Simulation summary

C11b Hf2Cu
functional: r2SCAN
volume: 18.4 Å^3/atom
measured: volume = 18.64 Å³/atom (diffraction)

Fe2Co (No. 69)
functional: PBEsol
volume: 11.0 Å^3/atom

LiIn (No. 227)
functional: PBEsol
volume: 19.5 Å^3/atom
measured: volume = 19.53 Å³/atom (diffraction)

GeSi3C3Sn (No. 8), +1% [100] uniaxial strain
functional: PBEsol
volume: 13.9 Å^3/atom

ordered Sc0.25In0.25Al0.5N (No. 121)
functional: PET-OMat-S (machine-learned potential)
volume: 12.8 Å^3/atom

La2FeScO6 (P4/mmm)
functional: PBE
remark: doubtful: the cells may be in different spin or electronic states, so their differences needn't come from the stated change
volume: 12.3 Å^3/atom

PbSn (No. 166), R3m before relaxation
functional: WC
volume: 30.0 Å^3/atom

Li5AgO2S (P4/mmm), -0.75% uniaxial strain along [100]
functional: PBEsol
volume: 12.8 Å^3/atom

Fe3CoPtNi (No. 99), (001) in-plane biaxial strain of -1%
functional: SevenNet-l3i5 (machine-learned potential)
volume: 11.7 Å^3/atom

Na5F3Cl2 (No. 166), at 3 GPa
functional: r2SCAN
volume: 14.7 Å^3/atom

ordered GeS0.5Se0.5 (No. 31), (010) in-plane biaxial strain of -3%
functional: rev-vdW-DF2
volume: 21.2 Å^3/atom

Mg14SnSb (No. 38), (001) in-plane biaxial strain of -2.4%
functional: PET-MAD-S 1.6 (machine-learned potential)
remark: doubtful: it relaxed to a cell whose proportions differ from the given one's by over 8%
volume: 22.3 Å^3/atom